Within DFT-r2SCAN, ordered MgS0.5Se0.5 (space group #115) (+1.2% uniaxial strain along [001]) is found to have an E_strained − E_unstrained of 0.324 meV per atom and an applied uniaxial stress (σ > 0 for tension) of 0.379 GPa. Within HSE06+BSE, M-type lutetium tantalate (-1.6% biaxial strain in the (001) plane) (remark: doubtful) is found to have a ground-state direct-exciton binding energy of 0.735 eV, a photon energy of the first optically allowed exciton resonance of 5.240 eV and a refractive index at 589 nm including excitonic effects of 2.198. Within DFT-r2SCAN, K3NaN4F2 (space group #8) is found to have a density ρ of 2.318 g/cc, an average nearest-neighbor distance of 1.980 Å, a unit-cell parameter a of 13.78 Å, a cell length b of 3.625 Å, a unit-cell parameter c of 6.745 Å and an interaxial angle β in the conventional cell of 94.91 degrees. Within PET-MAD-S 1.6 (machine-learned potential), ilmenite-type zinc metastannate (space group #148) (+2.4% uniaxial strain along [0001]) is found to have an E_strained − E_unstrained of 3.666 meV per atom and an applied uniaxial stress (σ > 0 for tension) of 4.302 GPa. CsSnTlCl6 (space group #149) was studied in PET-MAD-S 1.6+D3(BJ) (machine-learned potential), where its elastic stiffness coefficient c11 equals 17.11 GPa, its elastic stiffness coefficient c12 equals 24.38 GPa, its elastic stiffness coefficient c13 equals 11.11 GPa, its elastic stiffness coefficient c33 equals 10.58 GPa and its elastic stiffness coefficient c44 equals 6.79 GPa. Within r2SCAN+D3(BJ), AlAsSnSe (space group #156) is found to have a formation enthalpy of -0.42 eV per atom. Within r2SCAN+D3(BJ), PtNO2F6 (space group Cmmm) (at 3 GPa) is found to have a lowest zone-center optical phonon frequency (negative if imaginary) of -205.1 1/cm. HgGaSe2 (space group R-3m) was studied in DFT-r2SCAN, where its density of states within about 0.2 eV of the Fermi energy equals 0.195 states/eV per atom and its avg. Fermi velocity v_F equals 11.17 10⁵ m/s. Within Stillinger-Weber (force field), Hg6S2Te3Se (space group #1) is found to have an incompressibility of 50 GPa. SnZrI6 (space group #148) was studied in DFT-PBEsol, where its mean atomic volume equals 38.6 A^3/atom. potassium metagallate (space group #33) was studied in DFT-PBEsol (remark: doubtful), where its hole effective mass (harmonic mean over directions) equals 4.626 m0. Within CHGNet 0.3.0 (machine-learned potential), In7PAs6 (space group #160) (at 2 GPa) is found to have a mean atomic volume of 27.9 A^3/atom. ordered K0.5Rb0.5Au (space group #123) was studied in PET-OMAD-S (machine-learned potential), where its incompressibility equals 16 GPa. Within DFT-HSE06, Ba4SeTe3 (space group Cmmm) is found to have a calculated minimum vertical band gap of 2.285 eV. SiSn (space group I212121) was studied in HSE03, where its calculated minimum vertical band gap equals 0.635 eV. MnAu5 (space group Cmmm) was studied in DFT-r2SCAN, where its density of states within about 0.2 eV of the Fermi energy equals 0.335 states/eV per atom, its spin polarisation of the electronic states near the Fermi level equals -18.38 % and its largest single-site spin moment (m_max) equals 4.450 μ_B. Within r2SCAN+D3(BJ), PF3 (space group Ama2) is found to have a lowest zone-center optical phonon frequency (negative if imaginary) of 32.39 1/cm. Within DFT-r2SCAN, Ni2In3 (space group #164) is found to have a formation enthalpy of -0.22 eV per atom. As measured, it has a formation enthalpy of -0.2147 eV/atom (298.15 K, experimental value quoted from Schmid). B19′ NiTi (+2.4% shear strain between [100] and [010]) was studied in MEAM (force field) (remark: doubtful: it relaxed to a cell whose proportions differ from the given one's by over 8%), where its lowest zone-center optical phonon frequency (negative if imaginary) equals 196.5 1/cm. NbW3 (space group #71) (at 2 GPa) was studied in DFT-r2SCAN (remark: without LO-TO splitting), where its maximum zone-center phonon frequency (no LO-TO splitting) equals 267 1/cm. Within optB86b-vdW, Li2TiCrS4 (space group #10) (remark: doubtful: it includes the strain energy of another functional's geometry) is found to have a formation enthalpy of -1.33 eV per atom. CuTlO2 (space group #166) was studied in r2SCAN+SOC, where its density of states within about 0.2 eV of the Fermi energy equals 0.508 states/eV per atom. Pb2GaNbO6 (space group #87) was studied in mBJ, where its calculated E_gap equals 3.38 eV. Within rVV10, NiCoS2 (space group #115) (remark: not the ground state) is found to have a lowest zone-center optical phonon frequency (negative if imaginary) of 143.7 1/cm.